r²SCAN gives FeCo3 (space group Fm-3m) a cell volume per atom of 11 Å^3/atom.
r²SCAN gives C14LiO9Ta5Ti16 (space group Cm) a cell volume per atom of 11 Å^3/atom.
r²SCAN predicts that La23MoO48 (space group Pm) has a cell volume per atom of 15 Å^3/atom.
r²SCAN+rVV10 predicts that Sb2ScTe2 (space group R-3m) has a cell volume per atom of 30 Å^3/atom.
r²SCAN predicts that intermetallic Hf5Pd3 (space group P6_3/mcm) has a cell volume per atom of 19 Å^3/atom.
r²SCAN predicts that WMnFeAl (space group F-43m) has a cell volume per atom of 12 Å^3/atom.
r²SCAN gives NaBaAgSiO4 (space group P-42c) a cell volume per atom of 14 Å^3/atom.
r²SCAN gives the zirconium cobalt arsenide Zr6Co5As7 (space group P3m1) a cell volume per atom of 18 Å^3/atom.
r²SCAN gives Ti12O23(O2) (space group Cm) a cell volume per atom of 12 Å^3/atom.
r²SCAN gives FeBi2 (space group I4/mcm) a cell volume per atom of 24 Å^3/atom.
r²SCAN+rVV10 predicts that the barium tin oxide Ba4Sn2O (space group P2_1/m) has a cell volume per atom of 38 Å^3/atom.
r²SCAN gives the hafnium aluminum boride Hf2AlB6 (space group P6/mmm) a cell volume per atom of 9 Å^3/atom.
r²SCANh predicts that Cd2Zn2AsPI2 (space group Pc) has a cell volume per atom of 30 Å^3/atom.
r²SCAN predicts that Mg10Al6B (space group P-3m1) has a cell volume per atom of 19 Å^3/atom.
LDA gives the tungsten carbide W35C37 (space group Cm) a cell volume per atom of 10 Å^3/atom.
r²SCAN+U gives Ac2FeAlO6 (space group R-3) a cell volume per atom of 12 Å^3/atom.
r²SCAN gives the lead magnesium zinc oxide PbMg31Zn8O40 (space group I4/m) a cell volume per atom of 10 Å^3/atom.
r²SCAN+rVV10 gives the cesium rubidium cadmium chloride CsRb3Cd4Cl12 (space group Pm) a cell volume per atom of 27 Å^3/atom.
r²SCAN predicts that N21Na2Sb6Sc24 (space group C2/m) has a cell volume per atom of 15 Å^3/atom.
r²SCAN+U gives Mn4O24P6Sr (space group R-3) a cell volume per atom of 12 Å^3/atom.
r²SCAN gives RbTaTeO6 (space group Imma) a cell volume per atom of 15 Å^3/atom.
In experiments on FeS4Sc2 (Fd-3m), the volume is 20.82 Å³/atom (diffraction). r²SCAN predicts that thiospinel FeS4Sc2 has a cell volume per atom of 21 Å^3/atom.
r²SCAN+rVV10 predicts that RuOsTe4 (space group P21212) has a cell volume per atom of 23 Å^3/atom.
Measurements on BaTiO3 (R3m) find a volume of 12.84 Å³/atom (diffraction). HSE gives the barium titanium oxide BaTiO3 (space group R-3) a cell volume per atom of 14 Å^3/atom.
r²SCAN gives BaS3Sb6Sc6Sr2Zr6 (space group Immm) a cell volume per atom of 24 Å^3/atom.
r²SCANh gives In4K2NaO8Rb (space group R-3m) a cell volume per atom of 14 Å^3/atom.
r²SCAN+rVV10 predicts that Li3Tc2O8F (space group Pnma) has a cell volume per atom of 13 Å^3/atom.
r²SCAN predicts that intermetallic MnCoNiGa (space group P4_2/mmc) has a cell volume per atom of 12 Å^3/atom.
r²SCAN predicts that Al3Cu2MgPS5 (space group R3m) has a cell volume per atom of 19 Å^3/atom.
r²SCAN gives AcAgO3 (space group Pnma) a cell volume per atom of 15 Å^3/atom.
r²SCAN gives the magnesium titanium nitride Mg7Ti10N18 (space group C2) a cell volume per atom of 10 Å^3/atom.
r²SCAN gives Ni4GaSi7 (space group I-42m) a cell volume per atom of 13 Å^3/atom.